Calculated properties

Crystal & Symmetry & System & Functional & Calculated lowest direct bandgap [eV] & experiment \\
\hline
famatinite-type In3GaAs4 & I-42m & -3% uniaxial strain along [001] & DFT-HSE06 & 0.498 & unstrained In0.75Ga0.25As (alloy, F-43m): band gap = 0.57 eV (12 K, band-to-band photoluminescence peak) \\
ScB$_{4}$As$_{5}$ & I-4 & - & DD-RSH-CAM & 2.326 & - \\